DFT results

With HSE06, we obtain for a (110) film of In2TeSe (about 9 Å thick ({100} on the underlying cubic axes), with La for the outermost In) a calculated E_gap of 0.00 eV. Calculations on the (11-20) surface of WC-type CrC (5.3 Å thick film) with PW91 (remark: doubtful) yield a calculated E_gap of 0.00 eV. Calculations on TiPt2S2Se4 in Cm with r2SCAN+D3(BJ) yield a calculated E_gap of 0.63 eV. With GFN1-xTB (tight binding), we obtain for ordered Si0.375Ge0.625 in Cm a calculated E_gap of 0.25 eV. Calculations on YAlO3 in R-3c with HSE06@PBE yield a calculated E_gap of 6.97 eV. With rSCAN, we obtain for the (010) surface of SnSi2N4 in P21/m (7.6 Å thick film) a calculated E_gap of 0.29 eV. With HSE06, we obtain for Al2InGa3Sb6 in P31m a calculated E_gap of 0.65 eV. Calculations on the (10-10) surface of CsInI2 in P-3m1 (4.5 Å thick film) with HSE06@PBE yield a calculated E_gap of 3.01 eV. With HSE06, we obtain for Sb2Ge2Se5 in P-3m1 a calculated E_gap of 0.50 eV. With PBEsol, we obtain for a (001) film of MgO (about 10 Å thick, with Cu for the outermost Mg) a calculated E_gap of 0.00 eV. Calculations on ordered BaZr0.5Hf0.25Ti0.25O3 in I4mm with HSE06 yield a calculated E_gap of 4.14 eV. Calculations on the (010) surface of Zn3S2Se in Imm2 (11.6 Å thick film) with PBEsol yield a calculated E_gap of 1.96 eV. With r2SCAN+D3(BJ), we obtain for Heusler CuAuZn2 in Fm-3m a calculated E_gap of 0.00 eV. With HSE06@PBE, we obtain for the (11-20) surface of hexagonal GaP (11.6 Å thick film) a calculated E_gap of 2.18 eV. Experiment gives GaP (wurtzite, P63mc) a band gap of 2.13 eV (nanostructure, 4 K). Calculations on a sheet of W2Se3Te in C2/m (2 layers) with HSE06@PBE yield a calculated E_gap of 1.50 eV. Calculations on Janus SnSSe with LDA yield a calculated E_gap of 0.59 eV. In experiments on SnSSe (alloy, P-3m1), the band gap is 1.59 eV (nanostructure, diffuse reflectance).